DFT results

| Formula | Space group | Method | Volume [Å³ per atom] | lab value |
|---|---|---|---|---|
| K2TiTeO6 | Fm-3m | r2SCAN meta-GGA | 11.9 | - |
| α-quartz germania | P3$_1$21 | r2SCAN+rVV10 | 13.2 | volume = 13.54 Å³/atom (298 K, diffraction) |
| SrZn | Pnma | r2SCAN+rVV10 | 30.8 | - |
| Na$_2$LiVS$_4$ | I$\bar{4}$2m | r2SCAN meta-GGA | 20.3 | - |
| KBeSb | P$\bar{6}$m2 | r2SCAN meta-GGA | 27.8 | - |
| MgMoAs2 | P63/mmc | r2SCAN meta-GGA | 18.0 | - |
| corundum-type Ti2O3 | R-3c | r2SCAN+rVV10 | 10.2 | volume = 10.53 Å³/atom (diffraction) |
| WMo$_4$Te$_4$Se$_6$ | Cm | r2SCAN meta-GGA | 24.0 | - |
| Zn$_2$AlAsSe$_2$ | P3m1 | r2SCAN+rVV10 | 22.5 | - |
| Na$_2$Cr$_2$O$_7$ (sodium bichromate) | C2/m | B3LYP | 15.4 | Na2Cr2O7 (P-1): volume = 14.51 Å³/atom (diffraction) |
| YPt2Sn | P63/mmc | r2SCAN meta-GGA | 20.2 | - |
| Pt$_2$AlP | Pmn2$_1$ | r2SCAN meta-GGA | 15.4 | - |
| AgMgScI$_6$ | R3 | r2SCAN+rVV10 | 34.8 | - |
| K$_4$H$_3$(OH) | Amm2 | rev-vdW-DF2 | 19.7 | - |
| PbNbTe$_2$ | P$\bar{6}$m2 | r2SCAN+rVV10 | 29.0 | - |
| Al$_9$BAsN$_9$ | P3m1 | r2SCAN+rVV10 | 10.7 | - |
| TaNbSn | Pnma | r2SCAN meta-GGA | 19.0 | - |
| Cs$_2$KWO$_3$F$_3$ | R3m | r2SCAN meta-GGA | 19.0 | - |
| SrCa2I6 | P312 | r2SCAN+rVV10 | 42.0 | - |
| NaBeP | P4/nmm | HSE06 hybrid DFT | 15.7 | - |
| CsZn4SnSb2 | P4/mmm | r2SCAN meta-GGA | 27.2 | - |
| TaMoB$_4$ | P6/mmm | r2SCAN meta-GGA | 8.9 | - |
| HgSCN | C2/m | r2SCAN+D4 | 21.3 | - |
| CdBeTe$_2$ | I$\bar{4}$2d | vdW-DF3-opt2 | 27.9 | - |
| LuMoC2 | Pnma | r2SCAN meta-GGA | 12.3 | - |
| CaPO$_3$F (calcium monofluorophosphate) | Cc | r2SCAN meta-GGA | 11.9 | - |
| AgCO$_2$ (silver(I) oxalate) | C2/m | r2SCAN+D4 | 11.8 | AgCO2 (P21/c): volume = 12.44 Å³/atom (300 K, diffraction) |
| NaBI4 | Cmcm | r2SCAN+rVV10 | 36.1 | - |
| SnB2O3F2 | P31m | r2SCAN+rVV10 | 10.2 | - |
| Cs$_2$MnSnCl$_6$ | P4/mbm | r2SCAN+rVV10 | 29.5 | - |
| Li$_3$Pt$_3$H$_4$ | Pmmm | r2SCAN meta-GGA | 9.3 | - |
| Rb$_2$TlPb$_3$F$_9$ | P31m | DFT (PBEsol) | 19.3 | - |